First-principles data

formula, symmetry, case, observed, method, remark, result
CaMg, Pm-3m, -, -, DFT-r2SCAN, -, width of the hyperbolic range of photon energy 0.00 eV; chroma C* 0.00; lightness L* 81; redness a* 0.00; yellowness b* 0.00; least plasma energy over polarisations 5.96 eV
orthorhombic PtYSi, No. 62, -, -, "r2SCAN, for the best-conducting or the mean polarisation", -, energy of the lowest plasmon for the best-conducting or the mean polarisation 16.38 eV
ZnCl2, P3121, -, "ZnCl2 (α, I-42d): refractive index = 1.713 (at 589 nm, higher of two principal indices)", "r2SCAN, of the electrons alone, at long wavelengths", -, birefringence 0.034; refractive index 1.739
Bi2Po2Te, P-3m1, -, -, r2SCAN+D4, -, formation energy -0.21 eV/atom
tetragonal Tl2Pt, No. 140, -, -, DFT-r2SCAN, -, density 14.80 g/cm³; energy above competing phases 25 meV/atom; cohesive energy 3.39 eV/atom; states at Fermi level 0.36 per eV per atom
rhombohedral Tl5Mg2Li, No. 166, -, -, DFT-r2SCAN, -, density 8.73 g/cm³; cohesive energy 1.97 eV/atom; states at Fermi level 0.42 per eV per atom
tetragonal Sn2InICl4, No. 140, -, -, DFT-r2SCAN, -, mean electron effective mass 0.30 m_e
mitrofanovite Pt3Te4, R-3m, -, volume = 23.21 Å³/atom (diffraction), r2SCAN+rVV10, -, volume 23.7 Å³/atom
hexagonal CuSeCN, No. 186, -, -, r2SCAN+rVV10, -, density 3.65 g/cm³; energy above competing phases 376 meV/atom; cohesive energy 4.56 eV/atom
orthorhombic BeB2C2, No. 59, -, -, DFT-PBEsol, -, "mean linear thermal expansion at 300 K in the full quasi-harmonic approximation by PBEsol 3.4 10⁻⁶/K; share of the other modes' expansion at 300 K that stiffening modes cancel, by PBEsol 0.0 %; thermal pressure coefficient from 300 to 1000 K by PBEsol 2.80 MPa/K"
3R-TaS2, -, -, -, r2SCAN+rVV10, the magnetic order is undecided, largest atomic moment 0.31 μB; size of the spin polarisation at Fermi level 55 %
monoclinic BiSbO3, No. 11, -, -, r2SCAN+rVV10, without LO-TO splitting, highest zone-center phonon frequency 659 cm-1
orthorhombic BaS, No. 63, -, -, the Wannier-Mott model (on r2SCAN's masses and permittivity), -, binding energy of the exciton by the Wannier-Mott model 0.146 eV; radius of the exciton by the Wannier-Mott model 10.0 Å
orthorhombic NbTaCsTe4, No. 25, -, -, vdW-DF3-opt2, -, net magnetic moment 0.00 μB/atom
orthorhombic AgC4N3, No. 43, -, -, DFT-r2SCAN, -, static dielectric constant 4.9
tetragonal AlAsO4, No. 109, compare: structure, -, PBEsol against the same structure, -, energy in PBEsol above the lower structure in its try's report -28 meV per atom